First-principles data

crystal, space group, system, lab value, theory, remark, result
Ge₂MoSi₄W₂, #5, -, -, DFT (PBE), -, lattice constant a 4.684 Å; lattice constant b 8.152 Å; lattice constant c 6.699 Å
B2 cesium chloride, -, "neutral cesium monovacancy (V_Cs), chlorine-rich, 32 atoms/cell", -, r2SCAN+rVV10, -, formation energy 0.95 eV
CIn₂Te, #160, "(112̄0)-oriented surface, 4.0-Å-thick slab", -, DFT (PBE), -, calculated band gap 1.04 eV
GaN₃Y₂, #146, -, -, PET-OMat-S+D3(BJ) (machine-learned potential), -, volume 15.4 Å³/atom
ordered Ti₀.₇₅Zr₀.₂₅O₂, #111, -, -, DFT (PBEsol), -, volume 10.0 Å³/atom
AlBN₂, -, free-standing 2D crystal, -, SevenNet-0 (machine-learned potential), -, mean in-plane Young's modulus of the sheet 122.2 N/m
r-boron nitride, #160, "free-standing 2D crystal, 2 layers thick", "BN (R3m): optical gap = 6.15 eV (film, 1 layer, 4 K, deep-UV reflectance contrast)", HSE06@PBE, -, calculated band gap 5.71 eV
AsNb₂P₃Ta₂, #8, "hafnium atom occupying a niobium lattice site (Hf_Nb) (site 1 of 2), 16.7% Hf doping", -, DFT (r2SCAN), -, lattice constant a 12.05 Å; lattice constant b 3.367 Å; lattice constant c 6.738 Å; mean distance from the doped site to its 6 nearest neighbours 2.594 Å; change in volume per atom 0.966 %
niobium diselenide (NbSe₂), #194, "neutral interstitial hydrogen (Hᵢ), niobium-rich, 24 atoms/cell", -, PBE+D3(BJ), -, formation energy -0.69 eV
AlB2-type scandium diboride, -, -, "a = 3.146, c = 3.518 Å (hexagonal), density = 3.67 g/cm³ (hexagonal)", DFT (r2SCAN), -, lattice constant a 3.146 Å; lattice constant c 3.535 Å; density 3.649 g/cm³; mean distance to the nearest neighbour 2.056 Å; mean distance from Sc to its 12 nearest neighbours 2.534 Å
Mo₂S₃Se₃W, -, free-standing 2D crystal, -, DFT (PBEsol), doubtful, electron affinity 3.99 eV
CdGeO₆SnZn, #146, -, -, SevenNet-0 (machine-learned potential), -, shear modulus (Hill average) 38.33 GPa; Young's modulus (Hill average) 100.5 GPa; elastic constant C11 244.7 GPa; elastic constant C12 117.3 GPa; elastic constant C13 49.56 GPa; elastic constant C33 70.49 GPa